Computed values

r2SCAN predicts that Ta3NbO10 [Pm] (-1.6% biaxial strain in the (001) plane) has a calculated electronic band gap of 2.23 eV.
MACE-MPA-0 (machine-learned potential) predicts that Ga₂In₂SeTe₃ [Pmm2, #25] (at p = 3 GPa) has a V/N of 25.9 Å^3/atom.
r2SCAN gives Nb₂LiNaO₆ [R3, #146] ([0001] axis strained uniaxially by +1.5%) a calculated min. direct gap of 3.678 eV.
PET-OMat-S (machine-learned potential) gives AlGaN₂ [P3m1, #156] (biaxially strained by -1.2% in the (0001) plane) an energy difference ΔE with respect to the unstrained lattice of 4.462 meV per atom and a mean in-plane stress σ∥ (positive = tensile) of -5.443 GPa.
PET-OMAD-S (machine-learned potential) gives WBaO₃ [Pm3̄m, #221] a longitudinal sound velocity vl (polycrystalline) of 5.750 km s⁻¹, a transverse acoustic velocity vT in polycrystalline form of 2.925 km s⁻¹ and a θD from elastic constants of 414.3 K.
PBE predicts that wurtzite CdTe has a calculated density of 5.493 g/cm^3, an average distance from each atom to its closest neighbor of 2.866 angstrom, an a-axis length of 4.675 angstrom, a c of 7.666 angstrom and an average distance from the Te site to its 4 nearest neighbors of 2.867 angstrom. Experiment gives it a density of 5.9 g/cm³ (wurtzite, 300 K) and a = 4.57, c = 7.47 Å.
LDA gives AlTa₃C₂ MAX phase ([0001] axis strained uniaxially by -1.5%) an average strain perpendicular to the loading direction of 0.383 %.
PBE+D3(BJ) gives ZrSe₂ [P3̄m1, #164] (at p = 3 GPa) an isotropic shear modulus μ (Hill approximation) of 36.46 GPa, a VRH Young's modulus of 89.80 GPa, a second-order elastic constant C11 of 123.6 GPa, a second-order elastic constant C12 of 28.32 GPa, a second-order elastic constant C13 of 25.24 GPa and a second-order elastic constant C33 of 99.93 GPa.
PBE+D3(BJ) predicts that ReTiS₂Se₂ [P6̄m2, #187] (at p = 6 GPa) has a total magnetic moment per atom of 0.04 μB per atom.
r2SCAN gives CuV4O11 [Cm] a total magnetic moment per atom of 0.06 μB per atom.
PBE+SOC predicts that rock-salt LaAs [Fm3̄m, #225] (biaxially strained by +4.5% in the (001) plane) (remark: doubtful) has an electronic density of states near the Fermi level (within about 0.2 eV) of 0.078 states/eV per atom.
PET-OMat-S (machine-learned potential) gives Co₇PtSi₄ [Pmm2, #25] an enthalpy of formation of -0.38 eV/atom.